Calculated properties

formula, symmetry, case, experiment, method, calculated Eg [eV]
lead zinc telluride (PbZnTe2), P-6m2, -, -, HSE06@PBE, 0.7
Ge3N8Si3, C2, "+3% biaxial strain in the (001) plane, other dimensions held", -, HSE06@PBE, 3.7
Cd2STe2Zn, Imm2, +2% biaxial strain in the (001) plane, -, HSE06@PBE, 1.6
sodium vanadium nitride (Na3V6N11), P4bm, at 12 GPa, -, AM05, 0.0
BBe2F2O3Rb, R32, -, optical gap 8.18 eV (UV absorption edge), AM05, 6.3
CdHgBr2I2, P-4m2, -3% biaxial strain in the (001) plane, -, PBEsol+D3(BJ), 1.2
Ti-Nb-Mo-Al compound TiNbMoAl, F-43m, -, -, PBEsol, 0.0
potassium lanthanum tin oxide (KLaSn2O6), P4/mmm, at 10 GPa, -, GW (G0W0 from PBE), 3.3
Ga3AlO6, Cm, -, "Al0.5Ga1.5O3 (alloy, monoclinic beta, C2/m): band gap 5.15 eV (film, XPS energy loss onset)", GW (G0W0 from PBE), 4.4
calcium cobalt nickel phosphide (CaCoNiP2), I-4m2, "+3.6% uniaxial strain along [001], other dimensions held", -, PBEsol, 0.0
macedonite (lead titanium oxide), -, -1.5% uniaxial strain along [001], -, PBEsol, 1.7
zinc-blende AlP, F-43m, -, "band gap 2.4 eV (zincblende, indirect)", HSE06@PBE, 2.3
O8Si3Sn, P2/m, Pm order, -, HSE06@PBE, 5.1
GeO6SnTi2, P4/mmm, -, -, HSE06, 2.4
BrCl2Rb3, P-6m2, -, -, HSE06@PBE, 5.4
Hf-Zr-Ni-Sn compound HfZrNi2Sn2, R3m, "+2% uniaxial strain along [0001], other dimensions held", -, PBE, 0.4
gamma-germanium(IV) nitride, -, -1.5% uniaxial strain along [001], -, PBEsol, 2.0
Mg-Ag compound MgAg2, Cmcm, -, -, PBE+D3(BJ), 0.0
KGaBr3, R3c, -, -, LAK, 0.0
inverse Heusler CoGeMn2, -, +1% uniaxial strain along [001], -, LDA, 0.0
SnSi5C6, P3m1, at 1.5 GPa, -, HSE06@PBE, 1.6
orthorhombic tridymite (silicon dioxide), C222_1, -1% biaxial strain in the (001) plane, unstrained SiO2 (phase not stated): band gap 9.0 eV (indirect), r²SCAN, 6.4
Ta2B, I4/mcm, -, "band gap 0 eV (C16 (Al2Cu type), a metal, no gap)", revTPSS, 0.0
2H-tungsten telluride, -, -, "WTe2 (1T', 6-layer polytype): band gap 0.06 eV (quantum spin Hall monolayer on bilayer graphene/6H-SiC, ARPES)", GW (G0W0 from PBEsol), 1.0